compound; symmetry; case; method; remark; result; measured
Ti2PtNiSi2; R3m; -1.2% uniaxial strain along [11-20]; BLYP; -; mean atomic volume 16.4 Å3/atom; -
Pb2Zn2S3Te; Amm2; at 1 GPa; HSE06 hybrid DFT; -; "a-axis length 4.093 Å; b 9.113 Å; lattice parameter c 11.75 Å; calculated density 5.825 g/cc; average nearest-neighbor distance ⟨dNN⟩ 2.536 Å; minimum distance from Pb to its nearest neighbors 2.796 Å"; -
fcc argon; -; -; r²SCAN+rVV10; -; mean atomic volume 34.4 Å3/atom; -
C10H14N4O3; P-1, triclinic; at 2 GPa; HSE12s; -; me* 1.35 m0; -
NiPtAg4Cu10; Pm; +3% uniaxial strain along [001], other dimensions held; r2SCAN meta-GGA; -; "average nearest-neighbor distance ⟨dNN⟩ 2.588 Å; minimum distance from Ag to its nearest neighbors 2.657 Å; distance from Ag to its farthest first-shell neighbor 2.977 Å"; -
NbTaAsO7F; Amm2, orthorhombic; -; HSE06 hybrid DFT; -; theoretical min. direct gap 2.037 eV; -
Cd3MgSSe3; P3m1, trigonal; (0001)-plane biaxial strain: -3%; vdW-DF3-opt1; -; harmonic mean of the directional hole effective masses 0.260 m0; -
PdCoB2; P21/c, monoclinic; uniaxially strained by -2% along [010]; PBEsol+DMFT; -; theoretical band gap 0.00 eV; -
BaPbAsCl; Pmm2; -; rVV10; -; lowest zone-center optical phonon frequency (negative if imaginary) 18.66 1/cm; -
titanium carbide; P-6m2, hexagonal; -; GGA-PBEsol; -; mean atomic volume 10.5 Å3/atom; TiC (Fm-3m): volume 10.13 Å³/atom (diffraction)
ramsdellite TiO2; Pnma; -1.5% uniaxial strain along [010]; GFN1-xTB (tight binding); -; theoretical band gap 1.97 eV; unstrained TiO2 (phase not stated): band gap 3.0 eV (298 K)
CAsF5N2OTe2; P21/c, monoclinic; -; SevenNet-0+D3(BJ) (machine-learned potential); doubtful: it relaxed to a cell whose proportions differ from the given one's by over 8%; lowest zone-center optical phonon frequency (negative if imaginary) 16.36 1/cm; -
SnCo2Mn; Fm-3m, cubic; +1.5% biaxial strain in (111), no Poisson relaxation; MACE-MPA-0 (machine-learned potential); -; "energy relative to the unstrained structure 7.340 meV/atom; average of the two in-plane principal stresses (tension taken as positive) 5.609 GPa"; -
AgZr2Hf; P4/mmm, tetragonal; (110)-plane biaxial strain: +2%; PET-MAD-S 1.6 (machine-learned potential); -; "energy relative to the unstrained structure 4.226 meV/atom; average of the two in-plane principal stresses (tension taken as positive) 1.615 GPa"; -
C10H8Cl2CuI2N2; P-1, triclinic; +1.5% [100] uniaxial strain, lateral dimensions fixed; r2SCAN meta-GGA; doubtful; me* 3.20 m0; -
LiH2I; P21/m, monoclinic; (001)-plane biaxial strain: +1.5%; HSE06+D3(BJ); -; theoretical band gap 5.78 eV; -
Al4FeMnMo6C4; Cm, monoclinic; uniaxially strained by +1.6% along [010]; GGA-PBEsol; -; "a-axis length 26.39 Å; b 3.018 Å; lattice parameter c 5.130 Å; calculated density 6.979 g/cc; average nearest-neighbor distance ⟨dNN⟩ 2.199 Å; minimum distance from Mn to its nearest neighbors 1.931 Å"; -
hexagonal diamond (carbon); -; -; HSE06 hybrid DFT; -; "theoretical min. direct gap 6.359 eV; energy difference ΔE with respect to the C2/m phase -197.0 meV/atom"; C (diamond, Fd-3m): smallest direct gap 7.3 eV (Γ25'v to Γ15c)
Mn2HfAsP; P4/mmm, tetragonal; -; PBEsol+SOC; -; theoretical band gap 0.00 eV; -
Re2W2S5Te3; P3m1, trigonal; (0001)-plane biaxial strain: +1%; SCAN+rVV10; -; "density of states within about 0.4 eV of the Fermi energy 0.349 states/eV per atom; energy relative to the unstrained structure 2.426 meV/atom; average of the two in-plane principal stresses (tension taken as positive) 2.024 GPa"; -
Al2Tl2Se3S; Pm, monoclinic; -; MACE-MPA-0 (machine-learned potential); -; mean atomic volume 32.5 Å3/atom; -
hafnium oxide; Pca21, orthorhombic; -2.25% [001] uniaxial strain, lateral dimensions fixed; r2SCAN meta-GGA; -; theoretical band gap 5.04 eV; unstrained HfO2 (phase not stated): band gap 5.9 eV
B5N2PAs2; R3m; -; r2SCAN meta-GGA; -; mean atomic volume 10.2 Å3/atom; -
Fe3Al; Fm-3m; +2% biaxial strain in the (111) plane; SCAN+rVV10; doubtful; "energy relative to the unstrained structure 7.878 meV/atom; average of the two in-plane principal stresses (tension taken as positive) 5.613 GPa"; -